Simulation summary

Formula & Space group & System & Functional & Remark & Result & measured \\
\hline
trigonal AlCu$_{2}$GaO$_{4}$ & P$\bar{3}$m1, No. 164 & Hg on the Ga site, 1/4 substitution & PBEsol & - & net spin magnetic moment per cell 0.932 Bohr magnetons; highest spin magnetic moment among all atomic sites 0.114 Bohr magnetons & - \\
rhombohedral Hf$_{3}$S$_{5}$Se & R3, No. 146 & two-dimensional (2D) nanosheet, layer count 3 & r²SCAN+D3(BJ) & - & ionization potential (IP) 6.52 eV & - \\
trigonal NbW$_{2}$MoSe$_{8}$ & P3m1, No. 156 & Sb on the W site (site 2 of 2), 1/8 substitution & PBEsol & doubtful: it includes the strain energy of another functional's geometry & substitution energy E$_{sub}$ 4.48 eV & - \\
monoclinic CdZnCl$_{4}$ & C2/m, No. 12 & - & MACE-MPA-0+D3(BJ) (machine-learned potential) & without LO-TO splitting & top zone-centre optical mode 248 cm⁻¹ & - \\
3C-carborundum & F$\bar{4}$3m, No. 216 & (110) surface plane, film thickness: 4.6 Å, termination: H & HSE06 & - & theoretical direct band gap 3.885 eV & bulk SiC (cubic, F-43m): smallest direct gap 6.0 eV (300 K) \\
GeSiC & P3m1 & (11-20) surface, 6.6 Å film & PBEsol & - & near-Fermi-level density of states (DOS, window half-width ≈ 0.2 eV) 0.210 states/eV per atom & - \\
rhombohedral Mg$_{5}$Ge & R32, No. 155 & - & PBE & - & cell parameter a 5.431 Å; c lattice constant 15.15 Å & - \\
gallium monophosphide (GaP) & - & (110) surface plane, d$_{slab}$ = 5.8 Å & PBE0@PBE & - & ionization potential (IP) 6.16 eV & ionisation energy 6.01 eV ((110) face) \\
tetragonal Li$_{2}$SrGeS$_{4}$ & I$\bar{4}$2m, No. 121 & Bi on the Ge site, 1-in-4 doping, with +0.8% equibiaxial strain parallel to (001) & PBE+D3(BJ) & - & theoretical largest E$_{g}$ near the Fermi energy 1.169 eV; theoretical energy of the lowest unoccupied state relative to the highest occupied state 0.000 eV & undoped Li2SrGeS4 (I-42m): band gap 3.75 eV (powder, optical absorption edge) \\
CuCrS2 & R3m & under +3% of biaxial strain in the (0001) plane & PBEsol & - & highest spin magnetic moment among all atomic sites 2.860 Bohr magnetons & unstrained CuCrS2 (R3m): ordered moment 2.37 μB (for Cr, by neutron diffraction) \\
orthorhombic TiTaSi$_{4}$ & F222, No. 22 & (110) surface plane, d$_{slab}$ = 8.2 Å & LDA & - & specific surface energy 2.80 J/m² & - \\
monoclinic K$_{2}$NaInP$_{2}$ & C2/c, No. 15 & - & HSE06 & - & theoretical largest E$_{g}$ near the Fermi energy 1.764 eV; theoretical energy of the lowest unoccupied state relative to the highest occupied state 1.764 eV & - \\
silver gallium disulfide (AgGaS$_{2}$) & - & (110) slab, approximately 8 Å thick, indexed in the ordered unit cell, with Te on the outermost S sites & PBE & - & conduction band minimum below the vacuum level 3.87 eV & - \\
BeZn3S4 & P3m1 & Cl substituting for S (site 2 of 4), 1 in 16 & PBEsol & doubtful: the cell, or its vacuum, may be too small for this result & substitution energy E$_{sub}$ 1.49 eV & - \\
rhombohedral MgPb & R$\bar{3}$m, No. 166 & - & PBE & - & volume 26.9 A^3/atom & - \\
β-NaFeO2-type zinc germanium dinitride & - & (100) surface plane, d$_{slab}$ = 8.2 Å & HSE06@PBE & - & theoretical direct band gap 2.314 eV & bulk ZnGeN2 (Pna21): band gap 3.2 eV \\